[a Pourbaix diagram (LDA, with tabulated energies of ions and oxides)] hexagonal InMg3 [P63/mmc], pH: 7.4: ΔG_pbx (pH 7.4, 0 V) = 3.21 eV/atom, atomic fraction lost to dissolution or gas evolution at pH 7.4 and 0 V (excluding O and H) = 75 %, volume of O-bearing solid corrosion products normalized to the volume of material consumed (pH 7.4, 0 V) = 0.7